DFT results

crystal & space group & system & method & remark & result & measured \\
\hline
Fe2Rh8Zn2SnPb3 & I4/mmm & - & hybrid DFT (HSE06) & doubtful: it includes the strain energy of another functional's geometry & formation enthalpy -0.40 eV atom⁻¹ & - \\
Ga3AlB4N8 & P3m1 & Si substituting for B (site 2 of 4), 8.33% Si & vdW-DF-cx & doubtful & net μ$_{spin}$ per cell 0.003 μB; largest atomic spin magnetic moment 0.000 μB & - \\
Ga$_5$P$_4$As & I-4m2 & - & hybrid DFT (HSE06) & - & formation enthalpy -0.50 eV atom⁻¹ & - \\
orthorhombic perovskite GaYO$_3$ & - & scandium at the yttrium position, substitution level 1/8 & WC & doubtful: it includes the strain energy of another functional's geometry & substitution energy E$_{sub}$ 0.60 eV & - \\
CrMo & Pm-3m & - & MACE-MPA-0 (machine-learned potential) & - & mean atomic volume 13.7 Å³/atom & - \\
Bi$_5$Ca$_8$S & I-4 & indium at the bismuth position (site 1 of 2), substitution level 1/10 & optB88-vdW & doubtful: it includes the strain energy of another functional's geometry & substitution energy E$_{sub}$ 1.45 eV & - \\
CaAlSiN3 & P21 & - & N12-SX & - & calculated smallest direct gap 4.818 eV; harmonic mean of the directional hole effective masses 1.724 m₀ & CaAlSiN3 (orthorhombic, Cmc21): band gap = 4.91 eV \\
Al$_4$Ga$_2$N$_5$As & Cm & neutral nitrogen monovacancy (site 3 of 5), relative to the pure elements, supercell of 24 atoms & DFT (PBEsol) & - & formation energy E$_f$ 2.18 eV & - \\
GaAu$_2$Mg & P6$_3$/mmc & (10-10) facet, thickness t = 3.8 Å & DFT (PBEsol) & - & surface energy 1.31 J/m2 & - \\
BaGe$_7$P$_{12}$ & R-3 & - & DFT (r2SCAN) & - & lattice parameter a 12.73 Å; c 9.331 Å & a = 12.631 Å (powder X-ray diffraction) \\
S & P3221 & Cd substituting for S (site 1 of 2), 11.1% Cd & evGW0@r²SCAN & - & calculated largest gap near E$_F$ 2.087 eV; calculated energy separation between the highest filled and lowest empty states 2.087 eV & undoped S (Fddd): band gap = 2.65 eV (direct) \\
Zn$_2$IrSr & P6$_3$/mmc & - & hybrid DFT (HSE06) & - & electronic DOS in a window of about ±0.4 eV centered on the Fermi energy 0.439 states/eV per atom & - \\
Pt$_3$Rh & I4/mmm & (100) facet, thickness t = 9.7 Å & hybrid DFT (HSE06) & - & E$_{vac}$ − E$_F$ 5.66 eV & - \\
Ga$_2$ScLa & Fm-3m & (110) facet, thickness t = 7.5 Å & DFT (PBEsol) & - & surface energy 1.15 J/m2 & - \\
GaZnAg$_2$Sc$_4$ & R-3m & (11-20) facet, thickness t = 9.5 Å & DFT (PBEsol) & - & E$_{vac}$ − E$_F$ 3.77 eV & - \\
YAsTe & Pnma & (001) facet, thickness t = 6.0 Å & DFT (r2SCAN) & - & surface energy 1.08 J/m2 & - \\
ZnCd$_4$Se$_2$Te$_3$ & C2 & iodine at the tellurium position (site 3 of 3), substitution level 1/9 & hybrid DFT (HSE06) & doubtful: it includes the strain energy of another functional's geometry & substitution energy E$_{sub}$ 1.18 eV & - \\
AuSrSbTe$_3$ & P2$_1$/m & (010) facet, thickness t = 11.0 Å & DFT (r2SCAN) & - & ionization potential 4.72 eV & - \\
CrV$_4$Ti & C2/m & (010) facet, thickness t = 10.4 Å & hybrid DFT (HSE06) & - & electronic DOS in a window of about ±0.2 eV centered on the Fermi energy 0.818 states/eV per atom & - \\
Zr$_5$Te$_4$ & I4/m & (001) facet, thickness t = 7.6 Å & DFT (PBEsol) & - & electronic DOS in a window of about ±0.2 eV centered on the Fermi energy 1.008 states/eV per atom & - \\
GaLaO$_3$ & Imma & - & DFT (r2SCAN) & - & formation enthalpy -3.02 eV atom⁻¹ & - \\
Ca2Al2O5 & Ima2 & Ta substituting for Al (4-fold site), 1 in 8 & hybrid DFT (HSE06) & - & calculated energy separation between the highest filled and lowest empty states 2.627 eV & - \\
Ta3NbCo8 & P-4m2 & - & DFT (r2SCAN) & - & lattice parameter a 4.779 Å; c 6.762 Å & - \\
ZnCu$_7$ & Fm-3m & neutral copper monovacancy (next to 10 Cu and 2 Zn), supercell of 32 atoms & DFT (r2SCAN) & - & average outward displacement of the defect's nearest neighbors -0.029 Å; maximum host-atom displacement Δr$_{max}$ 0.070 Å & - \\
Ba$_2$N$_2$F & C2/c & (010) facet, thickness t = 6.2 Å & DFT (PBEsol) & - & E$_{vac}$ − E$_F$ 1.42 eV & - \\
ZrSrO$_3$ & C2/c & (001) facet, thickness t = 11.1 Å & optB88-vdW & doubtful: it includes the strain energy of another functional's geometry & surface energy 1.20 J/m2 & - \\
Sn$_4$PbSe$_5$ & C2/m & neutral hydrogen at an interstitial site, relative to the pure elements, supercell of 30 atoms & DFT (PBEsol) & - & formation energy E$_f$ 1.17 eV & - \\
Al$_2$InSb$_3$ & C2 & (100) facet, thickness t = 13.3 Å & hybrid DFT (HSE06) & - & mean NN distance 2.687 Å; extent of the slab's atomic coordinates along the surface normal 11.60 Å; separation of the closest pair of atoms 2.634 Å & - \\
Ga$_4$ZnMgO$_8$ & R3m & cadmium at the gallium position (4-fold site), substitution level 1/16 & PBEsol+D3(BJ) & - & net μ$_{spin}$ per cell 0.940 μB; largest atomic spin magnetic moment 0.047 μB & - \\
Ta3Ni4 & I4/mmm & (100) surface, 7.8 Å film & hybrid DFT (HSE06) & - & E$_{vac}$ − E$_F$ 4.00 eV & - \\
MgCdS2 & Pmc21 & (010) surface, 14.1 Å film & TASK & - & calculated smallest direct gap 3.817 eV & - \\
Al$_4$Cu$_3$Mn & P4/mmm & (110) facet, thickness t = 8.2 Å & hybrid DFT (HSE06) & - & net magnetic moment μ 0.44 Bohr magnetons per atom & - \\